Calculated properties

formula  space group  functional  incompressibility [GPa]  measured
TiO2-II  Pbcn  r²SCAN+U  231  bulk modulus = 206 GPa (quasi-hydrostatic compression in a laser-heated diamond anvil cell)
FePd2Ge3  Pnma  PBEsol  149  -
NaCl-type LaAs  -  r²SCAN  70  bulk modulus = 92 GPa
AuMoTiHf  P4/nmm  r²SCAN  162  -
Ga2Ru3MnZr6O2  Imm2  r²SCAN  173  -
CrTiAs  Pnma  r²SCAN  127  -
Sn5CdSb2  I-42m  r²SCAN+rVV10  42  -
Fe2ReYB2  R-3m  r²SCAN  165  -
ScPS4  P-1  r²SCAN+rVV10  24  -
MoVCa2N4  P63/mmc  r²SCAN  218  -
rutile NbO2  -  r²SCAN  254  NbO2 (tetragonal, I41/a): bulk modulus = 234.55 GPa (298 K, isothermal, Hill average from single-crystal constants, ultrasonic pulse)
AlCrV2  F-43m  r²SCAN  118  -